Computed values

Within DFT (PBEsol), Mg2Cd3SSe4 (R3m) (+0.75% biaxial strain in the (0001) plane) is found to have a ΔE vs. the undeformed cell of 0.808 meV/atom and a ⟨σ∥⟩ (tension positive) of 0.647 GPa. Within PET-OMat-S (machine-learned potential), LiMg2Hf3Ir6 (Immm, orthorhombic) is found to have a G_VRH of 80.75 GPa, a polycrystalline Young's modulus (Hill) of 210.2 GPa, an isotropic Poisson ratio (VRH) of 0.301, a longitudinal wave speed cL in a polycrystal of 4.331 km/s, an isotropic aggregate VS of 2.310 km/s and a θD from elastic constants of 305.2 K. HfFeNiSi2 (I-4m2, tetragonal) (-2.4% [001] uniaxial strain) was studied in r2SCAN meta-GGA, where its a equals 3.739 Å, its cell parameter along the c axis equals 9.397 Å, its mass per unit volume equals 8.828 g/cm3, its mean NN distance equals 2.356 Å, its distance from silicon to the closest atom in its first coordination shell equals 2.225 Å and its distance from silicon to the furthest atom in its first coordination sphere equals 2.285 Å. Within DFT (PBEsol), ZrV4Mo3 (P4/mmm) is found to have a bulk modulus B of 200 GPa. Within DFT (PBEsol), Nb3W2Mo (P2/m, monoclinic) is found to have a bulk modulus B of 242 GPa. Within RPA@r2SCAN, KSeAsS (Cc, monoclinic) (remark: doubtful: it includes the strain energy of another functional's geometry) is found to have a formation energy from the elements of -0.78 eV/atom. Pb3CdSe3Te (R3m, rhombohedral) was studied in GFN1-xTB (tight binding), where its elastic stiffness coefficient c44 equals 34.08 GPa, its isotropic Poisson ratio (VRH) equals 0.349, its longitudinal wave speed cL in a polycrystal equals 3.524 km/s, its isotropic aggregate VS equals 1.699 km/s and its θD from elastic constants equals 190.3 K. c-In2O3 (+2.4% biaxial strain parallel to (001)) was studied in GW (G0W0 from r2SCAN), where its computed lowest direct band-gap energy E_dir equals 1.734 eV. Measurements on unstrained In2O3 (Ia-3) find an optical gap of 3.7 eV (roughly, the onset of strong absorption, above a weak onset, at an unstated temperature). Within PET-OMAD-S (machine-learned potential), Ca4PTe2Cl (I4/mmm, tetragonal) is found to have a formation energy from the elements of -1.64 eV/atom. Within EV93, KRbMg3GeP4 (P2, monoclinic) (remark: doubtful) is found to have a hole effective mass mh* harmonically averaged over directions of 0.958 m_e. Within mTASK, Be3Hg2Se3Te2 (Cm) is found to have an electron effective mass m* of 0.24 m_e. MgSc3Mn2 (P4/mmm, tetragonal) (cell parameters taken from MgSc3Ru2) was studied in PBEsol+SOC, where its DOS near EF (about ±0.2 eV) equals 1.233 states/eV per atom, its maximum site-projected spin moment equals 1.906 μ_B and its maximum absolute m_orb over all atomic sites equals 0.017 μ_B. Within DFT (PBEsol), Mg3Cd2O5 (I4/mmm, tetragonal) is found to have a wavenumber of the lowest-lying optical phonon at the Brillouin zone centre (negative if imaginary) of 76.14 1/cm, an average lattice thermal conductivity at room temperature of 5.942 W/m-K, an in-plane (⊥ c) lattice thermal conductivity at room temperature of 6.974 W/m-K and a κl,avg (300 K, no isotope scattering) of 6.015 W/m-K. InB2P3 (P3m1, trigonal) was studied in HISS, where its cell volume per atom equals 15.7 Å³ per atom. Within DFT (PBEsol), LiMgIrSn (F-43m) is found to have a bulk modulus B of 111 GPa. BaCa3H4N4 (I4mm, tetragonal) was studied in TPSS, where its cell volume per atom equals 13.3 Å³ per atom. Within DFT (PBEsol), Mg4Sn3GeSb8 (P1) is found to have a computed band gap Eg of 0.35 eV. Within r2SCAN+rVV10, TiAl3-type Pd3In is found to have a DOS near EF (about ±0.2 eV) of 0.379 states/eV per atom and an average band velocity magnitude at EF of 6.953 10⁵ m/s. HfTiAu2 (P4mm) (at 2.5 GPa) was studied in r2SCAN+SOC, where its cell volume per atom equals 17.7 Å³ per atom. Within r2SCAN+D3(BJ), GaSCl (P21/m, monoclinic) is found to have a wavenumber of the lowest-lying optical phonon at the Brillouin zone centre (negative if imaginary) of 71.43 1/cm. MgSnPAs (R3m, rhombohedral) was studied in r2SCAN meta-GGA (remark: doubtful: the gap is so narrow that the bands may be crossed or inverted), where its computed band gap Eg equals 0.12 eV. Within r2SCAN+D3(BJ), In2Ga2STe3 (P3m1, trigonal) is found to have an a of 4.085 Å, a cell parameter along the c axis of 17.01 Å, a mass per unit volume of 5.297 g/cm3, a mean NN distance of 2.615 Å, a distance from gallium to the closest atom in its first coordination shell of 2.426 Å and a distance from gallium to the furthest atom in its first coordination sphere of 2.669 Å. ScSbSe3 (P21/m, monoclinic) was studied in optB86b-vdW, where its electron effective mass m* equals 0.72 m_e. Within DFT (PBEsol), MgAu2SiSe4 (I-42m, tetragonal) (remark: without LO-TO splitting) is found to have a top zone-centre optical mode of 381 1/cm.